First-principles data

Q: What does rSCAN give for ordered Hf$_{0.5}$Zr$_{0.5}$SiO$_4$ (I-4m2) (remark: doubtful: it includes the strain energy of another functional's geometry)?
A: The formation energy is -3.42 eV atom⁻¹.

Q: What does PET-OMAD-S+D3(BJ) (machine-learned potential) give for Li$_2$NbBiO$_6$ (R-3) (uniaxial [0001] strain of +0.75%)?
A: The atomic volume is 11.0 Å³/atom.

Task: estimate the GGA-PBEsol result for TaW2 (Fmmm).
Answer: a-axis lattice constant 3.185 Å, unit cell dimension b 4.528 Å, lattice constant c 13.51 Å, ρ$_{calc}$ 18.70 g/cm³ and mean nearest-neighbour distance 2.726 Å

Task: estimate the LDA result for CdZnTe2 (R3m).
Answer: atomic volume 30.0 Å³/atom

Q: What does GGA-PBE give for Cd2SSe (P3m1)?
A: The atomic volume is 27.9 Å³/atom.

Task: estimate the revPBE+D3(BJ) result for AlB$_2$N$_2$As (Cm).
Answer: atomic volume 15.0 Å³/atom

Q: What does MACE-MPA-0 (machine-learned potential) give for AgCuO4 (Imma)?
A: The lowest optical phonon frequency at Γ (imaginary shown as negative) is 71.21 cm^-1.

Q: What does WC give for ordered Hf$_{0.25}$Zr$_{0.75}$N (Pm-3m)?
A: The electronic density of states near the Fermi level (within about 0.2 eV) is 0.320 states/eV per atom.

Q: What does GGA-PBEsol give for Pt5Ge2Si3 (C2/m)?
A: The atomic volume is 16.1 Å³/atom.

Task: estimate the MACE-MPA-0 (machine-learned potential) result for SnTiN$_2$ (R-3m).
Answer: atomic volume 12.9 Å³/atom

Task: estimate the PBE+D3(BJ) result for SnSSe (P2/m) (ε = +3% along [001], all other strain components zero) (remark: doubtful: the pseudopotential, basis or grid may have caused an error).
Answer: lowest optical phonon frequency at Γ (imaginary shown as negative) 61.52 cm^-1

Measurements on NiZn (Pm-3m) find a volume of 12.30 Å³/atom (diffraction).
Task: estimate the GGA-PBE result for B2 NiZn.
Answer: atomic volume 12.1 Å³/atom

Q: What does GGA-PBE give for CuFeC$_2$O$_6$ (R-3)?
A: The a-axis lattice constant is 4.714 Å, the lattice constant c is 15.34 Å, the ρ$_{calc}$ is 4.041 g/cm³, the mean nearest-neighbour distance is 1.466 Å, the shortest bond length from Fe to its first coordination sphere is 2.087 Å and the distance from iron to the furthest atom in its first coordination sphere is 2.087 Å.

Q: What does GGA-PBE give for ZrCuSi2 (P4/nmm) (-1% biaxial strain in the (001) plane)?
A: The atomic volume is 15.5 Å³/atom.

Task: estimate the LDA result for ordered Hf$_{0.5}$Ti$_{0.5}$Si (Cmmm).
Answer: formation energy -0.56 eV atom⁻¹

Q: What does GGA-PBE give for TaSi$_3$C$_3$Sn (Pmm2) (at the lattice parameters of GeSi$_3$C$_3$Sn)?
A: The mean nearest-neighbour distance is 2.013 Å and the ⟨d$_{NN}$⟩ (Ta site, 4-fold coordination) is 2.694 Å.